r²SCAN+D4 run on alpha-manganous sulfide finished: a = 5.144 Å; vs experiment: a = 5.224 Å (rock salt, diffraction reference card)
TASK run on K3NaSn3Se8 in P4/nbm, No. 125, r2SCAN+rVV10 optimized structure finished: theoretical bandgap energy = 2.4 eV; vs experiment: K3NaSn3Se8 (tetragonal): band gap 2.2 eV
rev-vdW-DF2 run on ruthenia in Pa-3, No. 205 finished: a = 4.852 Å; vs experiment: a = 4.859 Å (time-of-flight neutron powder diffraction)
SCAN run on uvarovite garnet Ca3Cr2Si3O12 finished: single-crystal elastic constant C33 = 316 GPa, single-crystal elastic constant C44 = 87.3 GPa, single-crystal elastic constant C66 = 87.3 GPa; vs experiment: C44 84 GPa (uvarovite, garnet, single crystal, 298 K)
r²SCAN-L run on Tl6SI4 in P4/mnc, No. 128 finished: atomic volume = 39 Å^3/atom; vs experiment: volume 36.69 Å³/atom (293 K, diffraction)
HSE06, corrected for spin-orbit coupling run on KGaSnSe4 in I222 finished: formation enthalpy = -0.8 eV atom⁻¹
DFT (PBEsol) run on CsCuS6 in P-1, No. 2 finished: theoretical bandgap energy = 0.9 eV; vs experiment: band gap 2.2 eV
SCAN run on B4 zinc monoxide finished: G_iso = 46.9 GPa, effective isotropic Young modulus Y = 128 GPa, isotropic Poisson's ratio = 0.363, single-crystal elastic constant C11 = 222 GPa, single-crystal elastic constant C12 = 128 GPa, single-crystal elastic constant C13 = 114 GPa; vs experiment: shear modulus 45.5 GPa (single crystal, 298 K), Young's modulus 122 GPa (single crystal), Poisson's ratio 0.358 (single crystal), C11 209.7 GPa (single crystal), C12 121.1 GPa (single crystal, 300 K), C13 106.1 GPa (wurtzite, 298 K)
PBE0 run on IrGe in Pnma, No. 62 finished: atomic volume = 15 Å^3/atom; vs experiment: volume 15.37 Å³/atom (diffraction)
vdW-DF3-opt2 run on RbTi2(PO4)3 in R-3c finished: atomic volume = 13 Å^3/atom; vs experiment: volume 12.97 Å³/atom (295 K, diffraction)
optB86b-vdW run on chromium aluminium carbide MAX phase in P63/mmc, No. 194 finished: single-crystal elastic constant C33 = 358 GPa, single-crystal elastic constant C44 = 136 GPa, single-crystal elastic constant C66 = 142 GPa
r²SCAN+D4 run on ilmenite-type cobalt titanium trioxide (remark: without LO-TO splitting) finished: highest optical phonon frequency at Γ = 683 cm-1; vs experiment: highest zone-centre phonon 693 cm⁻¹ (ilmenite, single crystal, 300 K, polarized Raman scattering)
G0W0@PBE run on thallium bismuth ditelluride in R-3m, No. 166, r2SCAN+rVV10 optimized structure finished: theoretical bandgap energy = 0.7 eV
hybrid DFT (HSE06) run on lithium gallium disulfide in Pna21, No. 33 finished: a = 6.560 Å, lattice parameter b = 7.881 Å, cell length c = 6.237 Å; vs experiment: a = 6.516, b = 7.864, c = 6.221 Å (powder X-ray diffraction, on the paper's own axes)
DFT-LDA run on lutetium nickel borocarbide in I4/mmm, No. 139 finished: single-crystal elastic constant C33 = 347 GPa, single-crystal elastic constant C44 = 61.7 GPa, single-crystal elastic constant C66 = 164 GPa; vs experiment: C33 306.8 GPa (77 K, ultrasonic phase method), C44 59.7 GPa (77 K, ultrasonic phase method), C66 157.1 GPa (77 K, ultrasonic phase method)
r²SCAN+rVV10 run on spinel LiTi2O4 finished: theoretical bandgap energy = 0.0 eV